Calculated properties

We ran DFT (PBEsol) on GeSiO4 (I41md) (+2.25% uniaxial strain along [001]) and found that its electron effective mass is 0.32 m_e. We ran DFT (PBEsol) on K5SnAs3 (P21/c) and found that its electron effective mass is 0.13 m_e. When Ga₃In₅Se₅Te₃ (Cm) (-2% [010] uniaxial strain) is calculated with DFT-LDA (remark: doubtful: the gap is so narrow that the bands may be inverted), the electron effective mass is 0.06 m_e. We ran GLLB-SC on BaO₆SnZr₂ (P4/mmm) and found that its electron effective mass is 0.81 m_e. We ran DFT (PBE) on KBiTi2O6 (Fm-3m) (at 6 GPa) and found that its electron effective mass is 0.29 m_e. When Ge₂Sc₂Se₅ (P3̄m1) is calculated with DFT-LDA, the electron effective mass is 0.23 m_e. We ran DFT (PBEsol) on Al₂Cu₃O₆Sc (C2/m) and found that its electron effective mass is 0.68 m_e. We ran DFT (PBE) on a sheet of In₄S₂SeTe (-2% in-plane uniaxial strain perpendicular to the shortest lattice vector) and found that its electron effective mass is 0.21 m_e. We ran PBE+D3(BJ) on MoS₈W₃ (Imm2) (-3% strain along [100], no Poisson relaxation) (remark: doubtful) and found that its electron effective mass is 0.48 m_e. We ran r2SCAN meta-GGA on HgMgS₂ (R3m) and found that its electron effective mass is 0.14 m_e. When rock-salt silver chloride (-1.5% [110] uniaxial strain) is calculated with PBEsol+D3, the electron effective mass is 0.25 m_e. In experiments on unstrained AgCl (Fm-3m), the electron mass is 0.302 m_e. We ran PBEsol+SOC on C₄Si₃Sn (P4̄3m) and found that its electron effective mass is 0.60 m_e. When HgMg₃STe₃ (Pmm2) (-1% [100] uniaxial strain) is calculated with vdW-DF2, the electron effective mass is 0.16 m_e. When θ-Al2O3 (C2/m) (-0.8% uniaxial strain along [010]) is calculated with DFT-LDA, the electron effective mass is 0.40 m_e. When CdO₂Sn (P4/nmm) (0.5 GPa) is calculated with r²SCAN+rVV10, the electron effective mass is 0.46 m_e. We ran DFT (PBEsol) on AlGaO₃ (Cm) (-0.75% (100) biaxial strain) and found that its electron effective mass is 0.32 m_e.